Computed values

Formula & Space group & Case & Functional & Volume per atom [A^3/atom] & observed \\
\hline
LaInO$_3$ (lanthanum indate) & R$\bar{3}$c, rhombohedral & +1% uniaxial strain parallel to [0001] & PBE & 14.8 & unstrained LaInO3 (Pnma): volume 13.97 Å³/atom (295 K, diffraction) \\